zircon-type lutetium phosphate (I4_1/amd) by r2SCAN meta-GGA -> formation energy -3.26 eV/atom [experiment: formation enthalpy -1956 kJ/mol (powder, 298.15 K, oxide-melt solution calorimetry)]
InAs (indium arsenide) by r²SCAN+rVV10 -> formation energy -0.36 eV/atom [experiment: formation enthalpy -57.7 kJ/mol (ZnS type, 298 K)]
Ni32Ge8Si8C (Pm), non-spin-polarized by r2SCAN meta-GGA -> formation energy -0.32 eV/atom
Al2TeS2 (I4_1md) by r²SCAN+rVV10 -> formation energy -1.03 eV/atom
YCBr (C2/m) by r²SCAN+D4 -> formation energy -1.30 eV/atom
ZrNF (P21/m) by r²SCAN+rVV10 -> formation energy -2.87 eV/atom
Al12Sr2H (Pm), non-spin-polarized by r2SCAN meta-GGA -> formation energy -0.09 eV/atom
Pt5NbP (P4/mmm) by DFT (PBEsol) -> formation energy -0.54 eV/atom
GaAcGe (I4_1md) by r2SCAN meta-GGA -> formation energy -0.79 eV/atom
TlSbO2 (C2/c) by r²SCAN+rVV10 -> formation energy -1.21 eV/atom
SiTe (silicon monotelluride) (R3m) by r²SCAN+D4 -> formation energy 0.24 eV/atom
GeS (P21/c) by r²SCAN+D4 -> formation energy -0.27 eV/atom [experiment: GeS (Pnma): formation enthalpy -69 kJ/mol (298 K)]
TaIn3S4 (I-43m) by r²SCAN+rVV10 -> formation energy -0.65 eV/atom
HgPt2Sc2 (P4mm) by r²SCAN+rVV10 -> formation energy -0.98 eV/atom
Ga8Rh7H (P4mm), non-spin-polarized by r2SCAN meta-GGA -> formation energy -0.58 eV/atom
Sc2PoO2 (I4/mmm) by r²SCAN+rVV10 -> formation energy -2.95 eV/atom
Ni20Nb3B6 (Fm-3m) by r2SCAN meta-GGA -> formation energy -0.36 eV/atom
Zr3KSe4 (P-6m2) by r2SCAN meta-GGA -> formation energy -1.53 eV/atom
NbScN2 (P6_3/mmc) by DFT (PBE) -> formation energy -1.64 eV/atom
ZrThSb (I4/mmm) by r²SCAN+rVV10 -> formation energy -0.80 eV/atom
Tl2BrF (I4/mcm) by r²SCAN+rVV10 -> formation energy -1.36 eV/atom
TlSbTe2 (thallium antimony telluride) (R-3m) by r²SCAN+rVV10 -> formation energy -0.24 eV/atom
Ta2AsSe2 (R3m) by r²SCAN+D4 -> formation energy -0.83 eV/atom
CsGaF4 (Pmmn) by r2SCAN meta-GGA -> formation energy -3.03 eV/atom